UNi2Ge2 (I4/mmm): calculated and measured properties

Volume. In the lab it is 15.96 Å³/atom (diffraction). Calculations give 16.03 Å³/atom with HSE06 hybrid DFT, 16.59 Å³/atom with rVV10, 16.03 Å³/atom with MACE-MPA-0 (machine-learned potential), 15.93 Å³/atom with r2SCAN+rVV10, 16 Å³/atom with PET-OMat-S (machine-learned potential), 15.39 Å³/atom with DFT (PBEsol), 15.58 Å³/atom with mBEEF and 16.14 Å³/atom with r2SCAN meta-GGA.

Band gap. In the lab it is 0 eV (ThCr2Si2 type, a metal, no gap). Calculations give 0.00 eV with rVV10, 0.00 eV with r2SCAN+SOC, 0.00 eV with DFT (PBEsol), 0.00 eV with r2SCAN meta-GGA, 0.00 eV with r2SCAN+rVV10, 0.00 eV with mBEEF, 0.00 eV with SCAN+rVV10 and 0.00 eV with DFT-LDA.

Lattice constant a. Experiment gives 4.106 Å (diffraction) and 4.095 Å (ThCr2Si2 type). Calculations give 4.007 Å with DFT (PBEsol).